First-principles data

SrCuTeF [No. 129] by DFT-LDA → computed direct gap E$_{g}$,dir 1.355 eV
HfNb [No. 11] by optB86b-vdW → volume 19.6 A^3/atom
V$_{5}$NbC$_{2}$N$_{4}$ [No. 38] by SCAN+rVV10 (remark: doubtful: it includes the strain energy of another functional's geometry) → formation energy from the elements -0.87 eV/atom
CoNi$_{2}$Cu$_{3}$Sn$_{6}$ [No. 148] by SOGGA → formation energy from the elements -0.19 eV/atom
Sc$_{3}$NiCu$_{2}$ [No. 123] by HSE → density of states within about 0.2 eV of the Fermi energy 0.593 states/eV per atom
MnPd$_{5}$ [No. 65] by r²SCAN → cell parameter a 3.888 angstrom, b-axis lattice constant 11.78 angstrom, c-axis length 3.899 angstrom, D$_{calc}$ 10.92 g/cm³, average nearest-neighbor distance 2.744 angstrom
LaCoSb2 [P4/nmm] by r²SCAN+rVV10 → density of states within about 0.2 eV of the Fermi energy 0.536 states/eV per atom, spin polarization near the Fermi level -27.31 %, largest single-site spin moment (m$_{max}$) 1.303 μB
CsRb$_{2}$Ir$_{3}$Se$_{6}$ [No. 8] by HSE → lowest ω$_{opt}$(Γ) (< 0 if imaginary) 63.12 cm-1
Cs2PoBr2Cl4 [I4/mmm] by GGA-PBEsol → CBM effective mass 0.53 m_e
Sc7In [Fm-3m] by GGA-PBEsol → formation energy from the elements -0.11 eV/atom
MgGa$_{2}$SiN$_{4}$ [No. 121] by GGA-PBEsol → formation energy from the elements -0.95 eV/atom
Zn2Hg2SeTe3 [P3m1] by DFT-LDA (remark: without LO-TO splitting) → maximum zone-center phonon frequency (no LO-TO splitting) 196 cm-1
InAl$_{5}$As$_{3}$P$_{3}$ [No. 156], ε$_{biax}$ = -3% in the (0001) plane, all other strains zero by r²SCAN → lowest ω$_{opt}$(Γ) (< 0 if imaginary) 36.98 cm-1
SrCd$_{2}$As$_{2}$O$_{8}$ [No. 148] by GGA-PBEsol → volume 12.7 A^3/atom
ordered W$_{0.25}$Mo$_{0.75}$C [No. 187] by r²SCAN+D3(BJ)-ATM → formation energy from the elements -0.23 eV/atom
ordered LaHf$_{0.5}$Zr$_{0.5}$Ge [No. 71] by HSE → bulk modulus B$_{0}$ 69 GPa
InNbO$_{4}$ (indium niobate) [No. 30] by r²SCAN (remark: without LO-TO splitting) → maximum zone-center phonon frequency (no LO-TO splitting) 837 cm-1; vs experimental value: InNbO4 (P2/c): highest zone-centre phonon = 817 cm⁻¹ (powder, Raman spectroscopy)
InGa$_{5}$NPSb$_{4}$ [No. 25] by optB88-vdW → density of states within about 0.4 eV of the Fermi energy 0.085 states/eV per atom
V3Mo3Au2 [R32] by PET-OMat-S (machine-learned potential) (remark: without LO-TO splitting) → maximum zone-center phonon frequency (no LO-TO splitting) 248 cm-1
BaSrMgAs$_{2}$ [No. 8] by MN15-L → computed bandgap 1.19 eV
MoP$_{2}$ (molybdenum diphosphide) [No. 12], -1.5% isotropic strain within the (001) plane by GGA-PBEsol → volume 14.0 A^3/atom
CsRbLa2O4 [P-6m2] by N12 → computed bandgap 3.26 eV
hcp Cd [P63/mmc] by DFT-LDA (remark: doubtful: it relaxed to a cell whose proportions differ from the given one's by over 8%; without LO-TO splitting) → maximum zone-center phonon frequency (no LO-TO splitting) 122 cm-1
NbAu$_{3}$ [No. 59] by r²SCAN → density of states within about 0.2 eV of the Fermi energy 0.345 states/eV per atom, Voigt–Reuss–Hill shear modulus 60.02 GPa, Young's modulus (Voigt–Reuss–Hill average) 162.2 GPa, Hill-averaged Poisson ratio 0.351, longitudinal sound velocity v$_{l}$ (polycrystalline) 4.004 km/s, polycrystalline transverse sound velocity 1.917 km/s